{"formula": "Ca3NAs", "sg": "Pm-3m", "xc": "PBEsol", "volume [Å³ per atom]": 20.9, "experimental value": "Ca3NAs (Pnma): volume = 21.45 Å³/atom (diffraction)"}
{"formula": "Mo3IrCuAl3", "sg": "P3m1", "case": "biaxially strained by -2% in the (0001) plane", "xc": "PBEsol", "volume [Å³ per atom]": 15.0}
{"formula": "YSbTeSe", "sg": "R3m", "xc": "SevenNet-l3i5 (machine-learned potential)", "volume [Å³ per atom]": 29.5}
{"formula": "NaYGe2O6", "sg": "P4/mmm", "case": "under an applied pressure of 4 GPa", "xc": "PET-OMat-S (machine-learned potential)", "volume [Å³ per atom]": 10.5}
{"formula": "In3AlGa2S3Se3", "sg": "Cm", "xc": "r2SCAN+D3(BJ)", "volume [Å³ per atom]": 25.4}
{"formula": "tungsten triselenide", "sg": "P4/nmm", "xc": "PET-OMAD-S (machine-learned potential)", "remark": "doubtful: it relaxed to a cell whose proportions differ from the given one's by over 8%", "volume [Å³ per atom]": 32.4}
{"formula": "InGa3N2Sb2", "sg": "R3m", "xc": "LDA", "volume [Å³ per atom]": 19.9}
{"formula": "ilmenite-type zinc metastannate", "sg": "R-3", "xc": "PBEsol", "volume [Å³ per atom]": 11.5}
{"formula": "In4P3As", "sg": "Amm2", "xc": "PET-OMat-S (machine-learned potential)", "volume [Å³ per atom]": 27.2}
{"formula": "Th3B2C3", "sg": "P2/m", "case": "+2% uniaxial strain along [001]", "xc": "PET-MAD-S 1.6 (machine-learned potential)", "volume [Å³ per atom]": 15.8}
{"formula": "Sr2BiNbO6", "sg": "I4/m", "case": "at 7.5 GPa", "xc": "MACE-MPA-0 (machine-learned potential)", "volume [Å³ per atom]": 14.5}
{"formula": "WCu", "sg": "P4/nmm", "xc": "PBE", "volume [Å³ per atom]": 14.4}